According to DFT-PBEsol, Ba1 Cu2 Si1 [Pmmn, no. 59] has an average volume per atom of 20.4 Å³/atom. According to r2SCAN+rVV10, Mo4 Nb1 [I4/m, no. 87] has an average volume per atom of 15.9 Å³/atom. At the SCAN+rVV10 level, Cl incorporated on the S sublattice in Cu2 S1 Se3 Sn1 Zn1 [P1, no. 1] (1 in 4) (remark: doubtful: it includes the strain energy of another functional's geometry) shows a ΔE_sub of 0.39 eV. According to r2SCAN+D3(BJ), Br incorporated on the I sublattice in Ag1 Ba2 I1 O6 [R-3, no. 148] (1 in 4) has a ΔE_sub of 4.21 eV. According to DFT (LDA), the (010) face of Hg1 S2 Zn1 [Pmn21, no. 31] (8.0 Å film) has a computed band gap of 1.31 eV. According to HISS, the (11-20) face of Pb2 S1 Se2 Sn1 [P-3m1, no. 164] (8.5 Å film) has a computed Eg^dir of 1.680 eV. At the DFT (r2SCAN) level, Bi2 U1 [P4/nmm, no. 129] (remark: not the ground state) shows a total magnetic moment per atom of 0.81 Bohr magnetons per atom. At the MACE-MPA-0 (machine-learned potential) level, Mo13 Nb3 [Pm-3m, no. 221] shows a GH of 105.6 GPa, an E_Hill of 283.5 GPa, a C11 of 527.5 GPa, a C12 of 187.5 GPa, a C44 of 75.95 GPa and a Poisson's ratio from the Hill-averaged bulk and shear moduli of 0.343. At the hybrid DFT (HSE06) level, the (11-20) face of Al1 As4 In3 [P3m1, no. 156] (10.5 Å film) shows a computed Eg^dir of 1.649 eV. According to r2SCANh, Ga substituting for Sn in Cs2SnCl3Br [I4mm] (1 in 5) has a net spin magnetisation per cell of 1 μB and a largest local spin magnetic moment μ_spin of 0.394 μB. At the DD-PBE0 level, Nb incorporated on the Ti sublattice in Ag2 Cs2 S4 Ti1 [P42/mcm, no. 132] (1 in 4) shows a computed max. energy gap near EF of 1.540 eV, a computed HOMO-LUMO energy gap ΔEHL of 1.277 eV, a net spin magnetisation per cell of 1 μB and a largest local spin magnetic moment μ_spin of 0.618 μB. As measured, undoped Ag2 Cs2 S4 Ti1 (P42/mcm) has a band gap of 2.44 eV (optical absorption). At the r2SCAN+D4 level, Se substituting for Te (next to 2 Cd and 2 Mg) in MgCd2STe2 [Cm] (1 in 12) shows a ΔE_sub of -0.59 eV. According to DFT-PBEsol, Ca1 La2 Pt2 [P4/mbm, no. 127] has a DOS within ~0.2 eV of EF of 0.789 states/eV per atom, a GH of 19.60 GPa, an E_Hill of 53.99 GPa, a C11 of 86.84 GPa, a C12 of 66.08 GPa and a C13 of 62.06 GPa. At the DFT (r2SCAN) level, the (101) face of In2 Pt1 [I4/mcm, no. 140] (8.5 Å film) shows an E_vac − EF of 4.40 eV. At the DFT-PBEsol level, P2 Pb3 Se6 [P-3, no. 147] shows a me* of 0.38 m₀. According to DFT (LDA), a (001)-oriented film of Mo1 Ta3 (about 11 Å thick ({332} on the underlying cubic axes), with Hf for the outermost Ta) has an E_vac − EF of 3.73 eV.